Simulation summary

* MgIr2In in Fm-3m: PET-OMat-S (machine-learned potential) E$_{form}$ -0.3 eV per atom
* Ba2SrNSb in P4/mmm: PBEsol C44 34.29 GPa, Poisson's ratio (Voigt–Reuss–Hill average) 0.217, polycrystalline P-wave velocity 3.934 km s⁻¹, transverse wave speed c$_T$ in a polycrystalline solid 2.364 km s⁻¹, θ$_D$ from the mean sound velocity 249.2 K
* BAl$_6$P$_6$As in R3m, #160: HSE06 lowest zone-center optical phonon frequency (negative if imaginary) 53.70 cm⁻¹
* Zr$_6$PtAl$_2$ in P$\bar{6}$2m, #189: PBEsol lowest zone-center optical phonon frequency (negative if imaginary) 91.60 cm⁻¹
* LaSc$_3$ in Cmmm, #65: LDA (remark: doubtful: it includes the strain energy of another functional's geometry) E$_{form}$ 0.1 eV per atom
* arsenopyrite-type FeAsTe: PBE0 calculated lowest direct bandgap 2.454 eV
* NbVW in P$\bar{3}$m1, #164: r²SCAN lattice constant a 4.457 Å, length of lattice vector c 5.466 Å, crystal density 11.57 g/cc, average nearest-neighbor distance 2.684 Å, distance from niobium to the closest atom in its first coordination shell 2.664 Å, longest Nb bond length in the first coordination shell 3.192 Å
* Sr$_2$FeCuO$_6$ in R$\bar{3}$, #148: HSE06 net magnetization 0.5 Bohr magnetons per atom
* EuAgSeF in P4/nmm, #129, uniaxial strain ε = +2% along [110]: PBEsol (remark: without LO-TO splitting) highest phonon wavenumber at q = 0 (without LO–TO splitting) 275 cm⁻¹
* CsYLuF$_7$ in Amm2, #38: HSE12 calculated bandgap 9.5 eV
* MgTl2SiTe4 in I-42m: PET-OMat-S (machine-learned potential) C44 8.09 GPa, Poisson's ratio (Voigt–Reuss–Hill average) 0.303, polycrystalline P-wave velocity 2.287 km s⁻¹, transverse wave speed c$_T$ in a polycrystalline solid 1.216 km s⁻¹, θ$_D$ from the mean sound velocity 126.2 K
* Hf$_2$NbVN$_2$ in Pm, #6: PBEsol V/N 13 Å^3/atom
* ordered K$_{0.5}$Li$_{0.5}$I in Cmcm, #63: r²SCAN E$_{form}$ -1.7 eV per atom
* SnCu in Cmcm, #63: TPSS density of states within about 0.2 eV of the Fermi energy 0.350 states/eV per atom, ⟨v$_F$⟩ 10.82 10⁵ m/s
* V$_4$MoAl in P4/mmm, #123: PBEsol C33 278.6 GPa, C44 40.05 GPa, Poisson's ratio (Voigt–Reuss–Hill average) 0.359, polycrystalline P-wave velocity 6.349 km s⁻¹, transverse wave speed c$_T$ in a polycrystalline solid 2.977 km s⁻¹, θ$_D$ from the mean sound velocity 417.6 K
* Mg$_3$BiI$_3$ in Pm, #6: PBEsol V/N 40 Å^3/atom
* HfRuI6 in P-31m, +1.5% biaxial strain in the (0001) plane: HSE06+D3 strain perpendicular to the (0001) plane -0.209 %
* WRu$_3$N$_4$ in Pmm2, #25: r²SCAN crystal density 11.10 g/cc, average nearest-neighbor distance 2.073 Å, lattice constant a 2.744 Å, unit-cell parameter b 5.856 Å, length of lattice vector c 5.054 Å, avg. NN distance at the Ru site (6 neighbors) 2.264 Å
* Pd2B in P63/mmc: LDA calculated bandgap 0.0 eV
* In$_7$As$_2$Sb$_5$ in R3m, #160: PBEsol bulk modulus 45 GPa
* Zr$_2$N in I4$_1$/amd, #141, (001) plane strained biaxially by +3%: r²SCAN lowest zone-center optical phonon frequency (negative if imaginary) 159.1 cm⁻¹
* Mg$_2$CoPtCu$_4$ in I4/mmm, #139: r²SCAN (remark: not the ground state) E$_{form}$ -0.1 eV per atom
* SnPt$_3$S$_8$ in C2/m, #12: rVV10 bulk modulus 48 GPa
* MgScIrNi in F$\bar{4}$3m, #216: SOGGA V/N 15 Å^3/atom
* ScGa$_2$AlN$_4$ in P$\bar{4}$m2, #115, (110) plane strained biaxially by -3%: LDA calculated bandgap 2.3 eV
* ordered GaP$_{0.25}$Sb$_{0.75}$ in P$\bar{4}$m2, #115: r2SCAN+D3(BJ)-ATM E$_{form}$ -0.2 eV per atom
* MgAs$_2$P$_2$ in P2$_1$/c, #14: AM05 bulk modulus 51 GPa
* MgHfRuPt in F$\bar{4}$3m, #216: LDA density of states within about 0.2 eV of the Fermi energy 0.149 states/eV per atom
* HfZrTi$_2$As$_2$ in I4mm, #107: rMS-RPBEl V/N 17 Å^3/atom
* cubic BaMoO$_3$, uniaxial strain ε = -0.5% along [001]: HSE06 lowest zone-center optical phonon frequency (negative if imaginary) 143.2 cm⁻¹
* In2Si2O7 in C2/m, +2% uniaxial strain along [001]: r²SCAN (remark: without LO-TO splitting) highest phonon wavenumber at q = 0 (without LO–TO splitting) 1146 cm⁻¹ [expt.: unstrained In2Si2O7 (C2/m): highest zone-centre phonon 1175 cm⁻¹ (infrared spectroscopy)]
* Hf2TiS3Se2Te in Cm: optB88-vdW (remark: doubtful: it includes the strain energy of another functional's geometry) formation energy referenced to the Cm phases of Hf$_3$S$_3$Se$_2$Te and Ti$_3$S$_3$Se$_2$Te 24.46 meV per atom